Task: estimate the GGA-PBE result for Li4CaBi2 (R-3m).
Answer: calculated minimum direct band gap 0.85 eV

Q: What does r²SCAN give for K2NiP2 (Cmcm)?
A: The mean atomic volume is 23 Å^3/atom.
Measurements on it find a volume of 24.76 Å³/atom (diffraction).